Simulation summary

| Crystal | Space group | Case | Method | Remark | Result | measured |
|---|---|---|---|---|---|---|
| Cs2LiBiCl6 | #225 | - | DFT-HSE06 | - | calculated smallest direct gap 4.886 eV | - |
| NiGaSn | #216 | - | DFT-PBEsol | - | density of states within about 0.2 eV of the Fermi level 0.351 states/eV per atom; mean Fermi velocity 9.358 10⁵ m/s; shear modulus (Hill average) 42.92 GPa; Young's modulus (Hill average) 113.2 GPa; elastic constant C11 161.2 GPa; elastic constant C12 75.40 GPa | - |
| Ta4ZrRh | #123 | - | DFT-PBEsol | - | resistivity at 300 K 34 μΩ cm | - |
| ordered Cs0.5Rb0.5Te | #26 | - | DFT-PBEsol | - | volume 40 Å³ per atom | - |
| ordered InAs0.4Sb0.6 | #160 | (11-20)-plane biaxial strain: +1.5%, cell clamped out of plane | DFT-r2SCAN | without LO-TO splitting | top optical phonon 201 cm⁻¹ | - |
| Y3In | #123 | - | LDA (VWN) | - | density of states within about 0.2 eV of the Fermi level 1.239 states/eV per atom; mean Fermi velocity 2.204 10⁵ m/s | - |
| SnZrF6 | #225 | - | DFT-HSE06 | - | volume 22 Å³ per atom | SnZrF6 (P2/c): volume = 13.83 Å³/atom (295 K, diffraction) |
| scheelite SrWO4 | I41/a | - | PET-MAD-S 1.6 (machine-learned potential) | - | volume 15 Å³ per atom | - |
| CaPt3B | #99 | - | AM05 | - | energy of formation -0.7 eV per atom | - |
| Mg2ZrS3O | #8 | - | DFT-r2SCAN | - | density 2.805 g/cm³; mean distance to the nearest neighbour 2.240 Å; lattice constant a 14.32 Å; lattice constant b 3.639 Å; lattice constant c 5.785 Å; β of the conventional cell 98.06 ° | - |
| InB3N4 | #8 | under biaxial strain of -0.5% in the (001) plane | DFT-PBEsol | - | volume 9 Å³ per atom | - |
| Ba2HgO3 | R-3m | - | WC | - | volume 22 Å³ per atom | - |
| TaTiN2 | #36 | - | DFT-PBEsol | - | bulk modulus 317 GPa | - |
| 4H-tin disulfide | - | - | optB88-vdW | without LO-TO splitting | top optical phonon 334 cm⁻¹ | SnS2 (P-3m1): highest zone-centre phonon = 339 cm⁻¹ (single crystal, room-temperature far-infrared reflectivity) |
| AlIn3Si2S2 | C2 | - | DFT-r2SCAN | - | energy of formation -0.3 eV per atom | - |
| TlGa2AlAs4 | #121 | - | DFT-PBEsol | - | lowest optical phonon at the zone centre (negative if imaginary) 51.91 cm⁻¹ | - |